Calculated properties

Calculations on rhombohedral Y4PdZn2Al [R-3m] with PET-OMat-S (machine-learned potential) yield a mean atomic volume of 22.7 Å³/atom.
With MS1, we obtain for SrO3 [Aea2] a mean atomic volume of 14.8 Å³/atom.
With DFT-PBEsol, we obtain for cubic Rb2NaRuF6 [Fm-3m] a mean atomic volume of 15.3 Å³/atom.
Calculations on monoclinic Li2MgSnSe2S2 [Pc] with DFT-PBEsol yield a mean atomic volume of 23.8 Å³/atom.
Calculations on NbMoWPt2Si6 [Cm] with HSE12s yield a mean atomic volume of 14.3 Å³/atom.
Calculations on tetragonal Sc2Ag2Cr3WO16 [P-4m2] with PET-MAD-S 1.6 (machine-learned potential) yield a mean atomic volume of 12.7 Å³/atom.
With WC, we obtain for tetragonal Li2TlICl2 [I-42m] a mean atomic volume of 26.5 Å³/atom.
With DFT (r2SCAN), we obtain for Hg2Zn8S2Te5Se3 [C2] a mean atomic volume of 26.1 Å³/atom.
With hybrid DFT (HSE06), we obtain for YLu3Sc4In2N10 [C2] a mean atomic volume of 12.6 Å³/atom.
Calculations on Ca2Pb4TeSe3S2 [Pmm2] with DFT (r2SCAN) yield a mean atomic volume of 28.6 Å³/atom.
With DFT (r2SCAN), we obtain for monoclinic Mn2HfZr2S8 [C2/m] a mean atomic volume of 21.6 Å³/atom.
Calculations on Ti4Al3 [P63/m] with EAM (force field) yield a mean atomic volume of 17.6 Å³/atom.
Calculations on orthorhombic Cr2TiHf2N5 [Imm2] with DFT (r2SCAN) yield a mean atomic volume of 10.2 Å³/atom.
Calculations on orthorhombic CuPt2NiAl4 [Pmmm] with DFT (r2SCAN) yield a mean atomic volume of 13.4 Å³/atom.
Calculations on orthorhombic ZnCd3SSe2Te [Amm2] with DFT-PBEsol yield a mean atomic volume of 27.0 Å³/atom.
With DFT-PBEsol, we obtain for CoAuIn [P3m1] a mean atomic volume of 15.8 Å³/atom.
Calculations on monoclinic TiMo8 [C2/m] with MACE-MPA-0 (machine-learned potential) yield a mean atomic volume of 15.7 Å³/atom.
With hybrid DFT (HSE06), we obtain for cubic Fr2TlRhF6 [Fm-3m] a mean atomic volume of 20.8 Å³/atom.
With hybrid DFT (HSE06), we obtain for hexagonal TiPdIn [P-62m] a mean atomic volume of 17.2 Å³/atom.
Calculations on rhombohedral Zr8Ga4B3C [R-3m] with DFT-PBEsol yield a mean atomic volume of 17.0 Å³/atom.
Calculations on SrPt2Ge [P63/mmc] with DFT (r2SCAN) yield a mean atomic volume of 21.9 Å³/atom.
With DFT-PBEsol, we obtain for orthorhombic K4Li2AlGaP4 [I222] a mean atomic volume of 22.6 Å³/atom.
Calculations on monoclinic TaNb2MoAs8 [Pm] with DFT-PBEsol yield a mean atomic volume of 17.4 Å³/atom.
Calculations on cubic V12IrRh3 [Fm-3] with DFT-PBEsol yield a mean atomic volume of 13.2 Å³/atom.
With DFT-PBEsol, we obtain for orthorhombic Li3As [Immm] a mean atomic volume of 14.0 Å³/atom. In the lab, Li3As (P63/mmc) shows a volume of 16.27 Å³/atom (diffraction).
Calculations on tetragonal Fe3Co3Pt [I4mm] with DFT (r2SCAN) yield a mean atomic volume of 12.0 Å³/atom.
With hybrid DFT (HSE06), we obtain for cubic CsLi3Ta4S12 [Im-3] a mean atomic volume of 19.7 Å³/atom.
Calculations on tetragonal GaGe2Sb [I-42d] with DFT (r2SCAN) yield a mean atomic volume of 26.0 Å³/atom.
With PET-MAD-S 1.6 (machine-learned potential), we obtain for monoclinic NaGeSbTe3 [Cm] a mean atomic volume of 30.1 Å³/atom.
Calculations on hexagonal Lu3Au5 [P-62m] with DFT-PBEsol yield a mean atomic volume of 20.5 Å³/atom.
Calculations on monoclinic Li4Si2SeS5 [Cm] with DFT-PBEsol yield a mean atomic volume of 19.8 Å³/atom.
Calculations on Sr4PBr5 [C2/m] with DFT (r2SCAN) yield a mean atomic volume of 36.0 Å³/atom.